Computed values

formula  space group  theory  volume [Å³/atom]  expt.
tetragonal yttrium rhodium telluride Y₅Rh₂Te  #140  r2SCAN meta-GGA  25.4  -
triclinic sodium nickel oxide Na₂Ni₂O₅  #1  r2SCAN+U  10.7  -
In2Ga  C2/m  r2SCAN meta-GGA  23.8  -
orthorhombic intermetallic YRhIr  #74  r2SCAN meta-GGA  17.7  -
orthorhombic intermetallic YNi₂Al₅  #71  r2SCAN meta-GGA  16.1  -
tetragonal La₈Si₅As  #82  r2SCAN meta-GGA  29.0  -
Ti3Tc2Ag  P4/mmm  r2SCAN meta-GGA  15.6  -
A15 Ta₃Sb  -  r2SCAN meta-GGA  18.3  volume = 18.24 Å³/atom (diffraction)